DFT results

When GaInS₂ (space group P4/mmm, #123) is calculated with MACE-MPA-0 (machine-learned potential), the softest optical mode frequency at q = 0 (negative if unstable) is -59.45 cm⁻¹.

When PZT 50/50 (space group R3m, #160) is calculated with LDA, the V/N is 13.0 Å3/atom.

When Al₃NAs₂ (space group I4̄m2, #119) is calculated with PBEsol, the V/N is 17.7 Å3/atom.

When Al₁₀MoW (space group P312, #149) is calculated with PBE, the DOS within ~0.4 eV of EF is 0.190 states/eV per atom.

When Sn₆Mn₆Hf (space group P6/mmm, #191) is calculated with r2SCAN, the highest spin magnetic moment among all atomic sites is 2.637 Bohr magnetons. In experiments on it, the ordered moment is 2.18 μB (powder, for Mn, 2 K, neutron diffraction).

When AgNiY₂Mg (space group Cmmm, #65) (+4.5% biaxial strain in the (100) plane) is calculated with r2SCAN, the DOS within ~0.2 eV of EF is 0.770 states/eV per atom.

When antifluorite potassium chloroplatinate is calculated with PET-OMat-S (machine-learned potential), the V/N is 27.9 Å3/atom. In experiments on K2PtCl6 (Fm-3m), the volume is 25.28 Å³/atom (120 K, diffraction).

When CoNiF₂Cl₂ (space group Cmmm, #65) is calculated with PBEsol, the heat of formation is -1.17 eV/atom.

When MAX-phase Ti₂CGe (-1.5% uniaxial strain along [0001]) is calculated with PET-OMat-S (machine-learned potential), the V/N is 13.3 Å3/atom.

When Zn₆S₄SeTe (space group P3m1, #156) is calculated with PBE, the heat of formation is -0.69 eV/atom.

We ran SevenNet-0 (machine-learned potential) on Cd₅Mg₃O₈ (space group Pm, #6) and found that its V/N is 15.1 Å3/atom.

We ran HSE06@PBE on cubic BaZrO3 (space group Pm-3m) (+1.5% biaxial strain in the (001) plane) and found that its calculated min. direct gap is 5.118 eV. As measured, unstrained BaZrO3 (cubic perovskite, Pm-3m) has a smallest direct gap of 4.89 eV (UV-visible transmittance).

We ran r2SCAN on Ti₂GeSi (space group C222, #21) and found that its calculated bandgap energy is 0.00 eV.

We ran PBEsol on InSc₂Y₃N₆ (space group Cm, #8) (+4.5% shear strain between [100] and [010]) and found that its direction-averaged hole mass mh (harmonic mean) is 0.660 m₀, its strain energy Es is 8.730 meV per atom and its τ is 4.803 GPa.

We ran PBE on CrPdO₂ (space group C2/m, #12) (-1.5% biaxial strain in the (001) plane) and found that its DOS within ~0.4 eV of EF is 0.334 states/eV per atom, its highest spin magnetic moment among all atomic sites is 2.592 Bohr magnetons, its strain energy Es is 4.390 meV per atom and its ⟨σ∥⟩ (tension positive) is -3.931 GPa. When CrPdO2 (R-3m) is measured, the ordered moment is 2.2 μB (for Cr, at 2 K, by neutron diffraction, on a single crystal).

When MoTiCN (space group R3m, #160) is calculated with PW91 (remark: doubtful: it includes the strain energy of another functional's geometry), the heat of formation is -0.78 eV/atom.